Computed values

With PBEsol, we obtain for Ba2GaAl [No. 160] ((0001)-plane biaxial strain: +1.5%) a V/N of 39.4 Å3/atom. Calculations on NiPdAu2Sn8 [I4/mmm] with PBEsol yield a calculated band gap of 0.00 eV. With HSE06, we obtain for HfAlSe [No. 129] (remark: without LO-TO splitting) a maximum zone-center phonon frequency (no LO-TO splitting) of 397 cm^-1. With PET-MAD-S 1.6 (machine-learned potential), we obtain for AgAuSb [No. 129] a largest normal-mode wavenumber at the simulation cell's Brillouin-zone center of 155.0 cm^-1. With PBEsol, we obtain for Na2SeI4 [I4/mmm] a calculated band gap of 1.18 eV. With r2SCAN+SOC, we obtain for MgRuIrSn [No. 44] an average DOS within approximately ±0.4 eV of the Fermi level of 0.418 states/eV per atom. With HSE06, we obtain for Sn2Ge4Se2Te3S [No. 8] an E_f of -0.16 eV/atom. Calculations on ScBiSe3 [No. 11] with PBEsol (remark: doubtful) yield an average high-frequency dielectric constant of 12.02 and a long-wavelength index of refraction (isotropic average) of 3.466. With PET-OMat-S (machine-learned potential), we obtain for Mn3BiI3 [No. 6] (remark: not the ground state; without LO-TO splitting) a maximum zone-center phonon frequency (no LO-TO splitting) of 188 cm^-1. With DD-r2SCANH, we obtain for β-V2O5 [P21/m] (+2.4% biaxial strain in the (001) plane, other dimensions held) a calculated direct band gap of 3.514 eV. In experiments on unstrained V2O5 (Pmmn), the smallest direct gap is 2.3 eV (powder, diffuse reflectance). With PBEsol, we obtain for SnGe2STe2 [P3m1] (at 1 GPa) a V/N of 24.9 Å3/atom. With r2SCAN, we obtain for Ti4AlC2As [No. 187] a phonon-limited in-plane resistivity ρab at 300 K of 28.50 micro-ohm cm, a 300 K lattice-scattering resistivity along c of 52.83 micro-ohm cm, an EPC constant λ of 0.483 and an electron MFP at 300 K of 5.052 nm.